Crystal; Space group; Case; Method; Remark; Result; lab value
Ba₂CdSe₂F₂; P4̄m2, No. 115; O_{F} defect (site 1 of 2), 1 in 8; HSE06; doubtful: it includes the strain energy of another functional's geometry; ΔE_sub 3.98 eV; -
RuRh(101̄0); P3̄m1, No. 164; 9.3 Å film; HISS; -; calculated E_gap 0.00 eV; -
CsH₄AlO₂F₄; C2/c, No. 15; neutral Alᵢ defect, 24-atom cell; r2SCAN+D3(BJ)-ATM; -; net spin magnetic moment per cell 1 μ_B; -
Nb5W4Mo; P4/mmm; (101) surface, 12.6 Å film; PBEsol; -; γ_surf 3.50 J/m^2; -
CoAg₄Cu₃; P3m1, No. 156; Pd_{Ag} defect (next to 9 Ag and 3 Cu), 25% Pd; PBEsol; -; "density of electronic states g(E) within roughly 0.4 eV on either side of the Fermi level 0.566 states/eV per atom; spin polarization ratio near the Fermi energy -39.82 %; net spin magnetic moment per cell 1.663 μ_B; largest single-site spin moment (m_max) 1.751 μ_B"; -
Sb2Ga2SSe5; Cm; -; r2SCAN+D3(BJ); -; "cell length a 19.81 angstrom; lattice parameter b 3.734 angstrom; cell length c 6.876 angstrom; crystal density 5.532 g/cm^3; ⟨dNN⟩ 2.586 angstrom; cell angle beta (conventional cell) 107.1 °"; -
SrBe₂N₂(100); I4/mcm, No. 140; 8.4 Å film; TASK; -; electron affinity χ 1.34 eV; -
HfTa₂Zr₃GaBi₂; Amm2, No. 38; -; PBEsol; doubtful: the reference from which the result counts may be unsound; mixing enthalpy with respect to P6̄2m Hf₃Zr₃GaBi₂ and P6̄2m Ta₃Zr₃GaBi₂ -1.869 meV per atom; -
CaIrGa₃; I4mm, No. 107; -; PBEsol; -; "cell length a 4.218 angstrom; cell length c 10.66 angstrom"; -
orthorhombic MgSiN₂; -; Mn_{Mg} defect, 1 in 8; LDA; -; "calculated largest energy gap near the Fermi level 2.123 eV; calculated ε(lowest unoccupied) − ε(highest occupied) 2.123 eV"; undoped MgSiN2 (Pna21): band gap = 5.6 eV (X-ray emission and absorption)
epsilon-TiO; -; Ni_{Ti} defect (6-fold site), 1 in 18; HSE06; -; "density of electronic states g(E) within roughly 0.4 eV on either side of the Fermi level 0.111 states/eV per atom; spin polarization ratio near the Fermi energy -0.26 %; net spin magnetic moment per cell 1.637 μ_B; largest single-site spin moment (m_max) 1.208 μ_B"; -
RuBiO₄; P2₁/c, No. 14; -; MACE-MPA-0 (machine-learned potential); -; wavenumber of the lowest-lying optical phonon at the Brillouin zone centre (negative if imaginary) 37.80 cm⁻¹; -
KIBr₂(101̄0); R3̄m, No. 166; 9.1 Å film; HISS; -; calculated E_gap 3.31 eV; -
Ag3SiTe4; I-42m; As substituting for Si, 1 in 5; PBEsol; -; ΔE_sub 0.64 eV; -
CaLaAsSe; R3m, No. 160; neutral V_{Ca} defect, 28-atom cell, from the pure elements; SevenNet-0 (machine-learned potential); -; energy of formation 3.92 eV; -
RuAl2; Fddd; (001) surface, 4.4 Å film; r²SCAN; doubtful; WF 4.56 eV; -
Sc₃HfPd₄(112̄0); R3̄m, No. 166; 4.6 Å film; SevenNet-0 (machine-learned potential); -; γ_surf 1.11 J/m^2; -
LaCr₂Ge₂C; P4/mmm, No. 123; -; MACE-MPA-0 (machine-learned potential); -; V/N 15.5 Å³/atom; -
Au₅Ag₄Al(110); P4/mmm, No. 123; 6.2 Å film; LDA; -; WF 4.74 eV; -
MnFe₂Ga; Immm, No. 71; -; HISS; -; calculated E_gap 0.00 eV; -
HfZrAg; P4/nmm; (100) surface, 4.6 Å film; HSE06; -; WF 3.36 eV; -
ordered CdS₀.₂₅Te₀.₇₅; R3m, No. 160; neutral V_{Cd} defect (site 3 of 4), 32-atom cell, from the pure elements; HSE06; doubtful: it includes the strain energy of another functional's geometry; energy of formation 3.82 eV; -
AuNiSb(110); F4̄3m, No. 216; 8.5 Å film; r²SCAN; -; density of electronic states g(E) within roughly 0.2 eV on either side of the Fermi level 0.530 states/eV per atom; -
GaBPSb; Cm, No. 8; Ge_{P} defect (next to 1 B), 1 in 6; PBEsol; -; ΔE_sub 1.02 eV; -
Co2Te2ClBr; Pmm2; sheet, 1 layer; r2SCAN+rVV10; -; "⟨dNN⟩ 2.411 angstrom; vertical height h between the lowest and highest atoms 5.421 angstrom; cell length a 3.553 angstrom; lattice parameter b 5.122 angstrom"; -
NbMoPt2Al4; Pmm2; neutral Pt vacancy (next to 6 Al, 4 Nb and 2 Pt), 32-atom cell; r²SCAN; -; "average outward movement of the atoms coordinating the defect site -0.144 angstrom; maximum displacement of a host atom from its unrelaxed position 0.564 angstrom"; -
CaLa₂Zn; P4/mmm, No. 123; neutral V_{La} defect, 32-atom cell, from the pure elements; PBEsol; -; energy of formation 1.49 eV; -
TiMo₃; Cmmm, No. 65; neutral V_{Ti} defect, 36-atom cell; r²SCAN; -; density of electronic states g(E) within roughly 0.4 eV on either side of the Fermi level 0.788 states/eV per atom; -
Ta₉Zn₂Pd₂₅; C2, No. 5; far pair; rev-vdW-DF2; -; density of electronic states g(E) within roughly 0.4 eV on either side of the Fermi level 0.455 states/eV per atom; -
Cs₂NaFeH₆(112̄0); P3̄m1, No. 164; 12.3 Å film; PBEsol; -; γ_surf 0.21 J/m^2; -
PoO₂; Fm3̄m, No. 225; -; r²SCAN; -; V/N 13.5 Å³/atom; volume = 14.93 Å³/atom (diffraction)
MgAg₂GeS₄; Pmn2₁, No. 31; Pb_{Ag} defect, 25% Pb; optB88-vdW; -; "calculated largest energy gap near the Fermi level 0.695 eV; calculated ε(lowest unoccupied) − ε(highest occupied) 0.000 eV"; -